First-principles data

Task: estimate the r²SCAN+rVV10 result for MnP2S8 in P-1.
Answer: linear pressure coefficient of E_g 47.4 meV/GPa, calculated slope of E_g versus the natural logarithm of volume -0.78 eV, calculated rate of change of the minimum vertical gap with the natural logarithm of volume -1.28 eV and volume scaling exponent of the magnetic moment 0.29

Q: What does r²SCAN+U give for FeCoMgO4 in P4_122?
A: The linear pressure coefficient of E_g is -1.8 meV/GPa, the calculated slope of E_g versus the natural logarithm of volume is 0.36 eV, the calculated rate of change of the minimum vertical gap with the natural logarithm of volume is -0.09 eV, the volume scaling exponent of the magnetic moment is 0.61 and the bulk modulus is 194 GPa.

As measured, Li2IrO3 (C2/m) has a bulk modulus of 106 GPa (single crystal, synchrotron single-crystal XRD to 3.8 GPa).
Task: estimate the r2SCAN result for lithium iridate in C2/c.
Answer: linear pressure coefficient of E_g 2.5 meV/GPa, calculated slope of E_g versus the natural logarithm of volume -0.34 eV, calculated rate of change of the minimum vertical gap with the natural logarithm of volume -1.06 eV and bulk modulus 135 GPa

Task: estimate the r²SCAN+U result for V2FeO6 in C2/m.
Answer: linear pressure coefficient of E_g -39.5 meV/GPa and calculated rate of change of the minimum vertical gap with the natural logarithm of volume 0.65 eV

Q: What does r2SCAN give for KF5 in P-1?
A: The linear pressure coefficient of E_g is -162 meV/GPa, the calculated slope of E_g versus the natural logarithm of volume is 1.42 eV, the calculated rate of change of the minimum vertical gap with the natural logarithm of volume is 1.59 eV and the bulk modulus is 8.8 GPa.

Q: What does r2SCAN give for brannerite-type magnesium metavanadate?
A: The linear pressure coefficient of E_g is -66.5 meV/GPa.